Simulation summary

Calculations on monoclinic Y2InVO7 in Cm with SCAN (remark: doubtful: it includes the strain energy of another functional's geometry) yield a formation energy from the elements of -3.04 eV per atom.
Calculations on tetragonal GdPt2Si2 in P4/nmm with PBE+U yield a unit-cell edge length a of 4.235 Å and a lattice parameter c of 9.839 Å. In the lab, it shows a = 4.183, c = 9.813 Å (diffraction).